Simulation summary

formula, space group, case, measured, functional, remark, result
rhombohedral HgSe (mercury(II) selenide), R3m, "arsenic substituting for selenium, under -1.2% of biaxial strain in the (111) plane, 1 in 16", -, LDA, -, calculated gap between the highest occupied and lowest unoccupied levels 0.000 eV
trigonal MgCdS2, P3m1, -, -, r²SCAN+rVV10, -, V/N 23.8 Å³ per atom
khatyrkite (Al2Cu), -, "neutral hydrogen interstitial, 24-atom cell", -, PBE+D3, -, electronic density of states near the Fermi level (within about 0.4 eV) 0.315 states/eV per atom
trigonal Pb2SnSe3, P-3m1, "(11-20) slab, 6.4 Å film", -, RPBE, -, work function Φ 3.90 eV
A15 trichromium silicide, -, -, formation enthalpy = -30 kcal/mol (298 K), r2SCAN, -, E_f -0.15 eV atom⁻¹
trigonal Ga2SeS, P-3m1, -, -, PBE, doubtful: it includes the strain energy of another functional's geometry, E_f -0.60 eV atom⁻¹
FeB-type zirconium monosilicide, -, "(010) slab, 3.8 Å film", -, PBE, -, mean nearest-neighbor separation 2.568 Å; z_max − z_min of the slab's atomic positions 2.077 Å; min. internuclear distance 2.409 Å
α-germanium(II) selenide, -, "2D form, 3 layers", "GeSe (orthorhombic (GeS-type, Pnma)): ionisation energy = 5.47 eV (photoemission)", rev-vdW-DF2, -, ionisation energy 4.71 eV
trigonal InGaSb2, P3m1, -, -, PBEsol, -, V/N 31.4 Å³ per atom
In2GaP3, P3m1, "(11-20) surface, 8.1 Å film", -, PBEsol, -, ionisation energy 5.29 eV
Bi2Sb4TeSe8, -, 2D form, -, HSE06, -, ionisation energy 5.89 eV
cubic Fe (elemental iron), Fm-3m, "(001) slab, 6.8 Å film", "Fe (δ, Im-3m): mean surface energy = 2.08 J/m² (polycrystal)", PBE, doubtful, surface energy 3.30 J/m^2
orthorhombic MoGeSi, Fdd2, "(010) slab, 11.0 Å film", -, r²SCAN+rVV10, -, electronic density of states near the Fermi level (within about 0.2 eV) 0.564 states/eV per atom
monoclinic PtNiCu2, C2/m, -, -, PET-OMat-S (machine-learned potential), -, V/N 12.6 Å³ per atom
SiGe3, Cm, -, -, MS2, doubtful: it includes the strain energy of another functional's geometry, ΔH_mix from the C2/m end members Si and Ge 17.81 meV atom⁻¹
rhombohedral Al2O3 (aluminum(III) oxide), R-3, -, Al2O3 (phase not stated): band gap = 9.2 eV, HSE06@PBE, -, calculated energy band gap 7.48 eV
GeSi2N4, Pm, "neutral N vacancy (site 1 of 8), 28-atom cell", -, PBEsol, "doubtful: the moment doesn't fit the electron count, so bands are partly filled on this k-mesh", calculated width of the largest electronic gap close to EF 1.114 eV; calculated gap between the highest occupied and lowest unoccupied levels 0.000 eV
orthorhombic TiPtSi2, Pmn21, -, -, PET-MAD-S 1.6 (machine-learned potential), without LO-TO splitting, highest optical phonon frequency at Γ 393 1/cm
Bi2OS2, P4/nmm, "sheet, 1 layer", -, rev-vdW-DF2, -, ionisation energy 5.28 eV
SrPd2Ge2, I4/mmm, "Pt substituting for Pd, 1 in 10", -, r2SCAN, -, electronic density of states near the Fermi level (within about 0.4 eV) 0.509 states/eV per atom
monoclinic GaAl, C2/m, "neutral gallium vacancy, 36-atom cell", -, PBEsol, -, mean outward relaxation of the nearest neighbours around the defect -0.076 Å; maximum host-atom displacement 0.167 Å
orthorhombic Cs2Sn2Cl3Br3, Amm2, -, -, SCAN, -, average electron effective mass 0.21 m0
skippenite (Bi2Se2Te), R-3m, "tin substituting for bismuth, 1 in 14", "undoped Bi2Se2Te (alloy, R-3m): band gap = 0.25 eV (ARPES at 10-80 K)", PBE+D3(BJ), -, calculated width of the largest electronic gap close to EF 0.428 eV; calculated gap between the highest occupied and lowest unoccupied levels 0.000 eV
trigonal NbWSTe3, P3m1, "neutral tellurium self-interstitial, 24-atom cell, from the pure elements", -, PET-OMAD-S (machine-learned potential), doubtful: it includes the strain energy of another functional's geometry, formation energy E_f 2.56 eV